{"formula": "Li2FeNiO4", "sg": "I-4m2", "case": "-1.6% biaxial strain in the (110) plane", "xc": "SevenNet-0 (machine-learned potential)", "cell volume per atom [Å^3/atom]": 8.8}
{"formula": "orthorhombic PbWSi2O8", "sg": "Imm2", "case": "at 5 GPa", "xc": "revPBE", "calculated band gap [eV]": 0.00}
{"formula": "orthorhombic Al4B4N7As", "sg": "Pmm2", "xc": "HSE06@PBE", "calculated band gap [eV]": 2.16}
{"formula": "rhombohedral AlNi2VO6", "sg": "R3", "xc": "r2SCAN", "remark": "doubtful", "conduction-band effective mass [m_e]": 2.44}
{"formula": "willemite-II silicon nitride", "case": "-4.5% biaxial strain in the (110) plane", "xc": "PBE+D3(BJ)", "direction-averaged optical dielectric constant": 4.632, "n_avg (long-wavelength limit, mean over directions)": 2.152, "experiment": "unstrained Si3N4 (P63/m): electronic permittivity 4; unstrained Si3N4 (amorphous): refractive index 2.05"}
{"formula": "monoclinic Zn7MgO8", "sg": "Cm", "case": "+2% uniaxial strain along [100]", "xc": "PBEsol", "directionally averaged hole effective mass (harmonic mean) [m_e]": 0.511, "strain energy Es [meV per atom]": 1.846, "tension-positive uniaxial stress [GPa]": 2.677}
{"formula": "tetragonal Pb4CsAs3", "sg": "P4/mmm", "xc": "PET-MAD-S 1.6 (machine-learned potential)", "remark": "doubtful: it relaxed to a cell whose proportions differ from the given one's by over 8%", "cell volume per atom [Å^3/atom]": 34.8}
{"formula": "trigonal Al6As5Sb", "sg": "P3m1", "case": "+1% biaxial strain in the (0001) plane", "xc": "HSE06@PBE", "calculated band gap [eV]": 1.29}
{"formula": "rhombohedral ZrLi2TeO6", "sg": "R3", "xc": "LDA", "remark": "doubtful", "directionally averaged hole effective mass (harmonic mean) [m_e]": 2.492}
{"formula": "Ge9Si", "sg": "R3m", "case": "+3% biaxial strain in the (10-10) plane, other dimensions held", "xc": "PBE", "strain energy Es [meV per atom]": 18.01, "mean biaxial stress (tension positive) [GPa]": 3.937}
{"formula": "tetragonal TeSe3", "sg": "P4/mmm", "case": "+1.6% uniaxial strain along [001], other dimensions held", "xc": "PET-OMAD-S (machine-learned potential)", "remark": "without LO-TO splitting", "top zone-centre optical mode [cm^-1]": 142}
{"formula": "tetragonal BiAlPd4Y4", "sg": "P4/m", "xc": "PBE", "ΔEf [eV atom⁻¹]": -0.85}
{"formula": "tetragonal NbTa2K3O9", "sg": "P4/mmm", "case": "+4.5% shear strain between [100] and [001]", "xc": "PBEsol", "remark": "doubtful", "directionally averaged hole effective mass (harmonic mean) [m_e]": 1.515}
{"formula": "rhombohedral magnesium germanium nitride", "sg": "R-3m", "case": "-1% biaxial strain in the (0001) plane", "xc": "HSE06@PBE", "calculated lowest direct bandgap [eV]": 4.251, "experiment": "MgGeN2 (Pna21): band gap 4.28 eV (film, optical transmittance)"}
{"formula": "cubic BiFeLaKO6", "sg": "F-43m", "xc": "PBEsol", "ΔEf [eV atom⁻¹]": -1.73}
{"formula": "CdMnTe2", "sg": "Cm", "xc": "PET-OMat-S+D3(BJ) (machine-learned potential)", "incompressibility [GPa]": 42, "experiment": "Cd0.5Mn0.5Te (alloy, zincblende, F-43m): bulk modulus 40 GPa (ultrasonic)"}
{"formula": "rhombohedral GaBAs2", "sg": "R3m", "case": "+3% biaxial strain in the (0001) plane", "xc": "PBEsol", "strain component in the direction normal to (0001) [%]": -1.133}
{"formula": "monoclinic Ti8CN3", "sg": "P2/m", "case": "+1.5% uniaxial strain along [010]", "xc": "r2SCAN", "DOS within ~0.4 eV of EF [states/eV per atom]": 0.505, "strain energy Es [meV per atom]": 3.264, "tension-positive uniaxial stress [GPa]": 5.690}
{"formula": "cubic NbTa3", "sg": "Fm-3m", "xc": "PBE", "cell volume per atom [Å^3/atom]": 18.2}
{"formula": "monoclinic C2Si3O10", "sg": "C2", "xc": "PBE", "conduction-band effective mass [m_e]": 0.66}
{"formula": "tetragonal GaInMn6N2", "sg": "P4/mmm", "case": "-1.5% biaxial strain in the (001) plane", "xc": "PBEsol", "magnetization M [μB/atom]": 0.72}
{"formula": "Nb2CSi", "sg": "R-3m", "xc": "PBE", "ΔEf [eV atom⁻¹]": -0.45}
{"formula": "hexagonal PbNi4BaSi2", "sg": "P-6m2", "xc": "r2SCAN", "DOS within ~0.2 eV of EF [states/eV per atom]": 0.661}
{"formula": "Sb4S3SeTe2", "case": "nanosheet, +4% uniaxial strain along a shortest lattice vector", "xc": "PBEsol", "remark": "doubtful", "ionization potential [eV]": 5.34}
{"formula": "trigonal ZnCdSSe", "sg": "P3m1", "case": "-0.8% uniaxial strain along [0001]", "xc": "HSE06@PBE", "calculated lowest direct bandgap [eV]": 1.589, "experiment": "Cd0.5Zn0.5S0.5Se0.5 (wurtzite, P63mc): band gap 2.43 eV (film, 300 K, optical transmission)"}
{"formula": "TaNbN2", "sg": "P-6", "case": "-3% biaxial strain in the (0001) plane", "xc": "PBEsol", "strain component in the direction normal to (0001) [%]": 1.687}
{"formula": "monoclinic Ga2AlScN4", "sg": "Pm", "case": "+1.8% shear strain between [001] and [100]", "xc": "GW (G0W0@PBE)", "calculated lowest direct bandgap [eV]": 3.928}
{"formula": "GeBiSbTe4", "case": "nanosheet, +4% uniaxial strain in its plane, at right angles to a shortest lattice vector, other dimensions held", "xc": "PBE", "ionization potential [eV]": 5.08}
{"formula": "tetragonal palladium sulfide", "case": "at 6 GPa", "xc": "MACE-MPA-0 (machine-learned potential)", "cell volume per atom [Å^3/atom]": 17.2, "experiment": "PdS (P42/m) at ambient pressure: volume 17.08 Å³/atom (diffraction)"}
{"formula": "cubic SnCr2V", "sg": "Fm-3m", "xc": "SevenNet-0 (machine-learned potential)", "longitudinal sound speed in the polycrystalline material [km/s]": 4.890, "S-wave velocity of the polycrystalline material [km/s]": 0.953, "θD from elastic constants [K]": 134.2}
{"formula": "CsCl-type LiHg", "sg": "Pm-3m", "xc": "MS2", "remark": "doubtful: it includes the strain energy of another functional's geometry", "ΔEf [eV atom⁻¹]": -0.42, "experiment": "formation enthalpy -20.8 kcal/mol"}
{"formula": "SnSTe", "sg": "P3m1", "case": "at 2 GPa", "xc": "vdW-DF-cx", "DOS within ~0.4 eV of EF [states/eV per atom]": 0.406}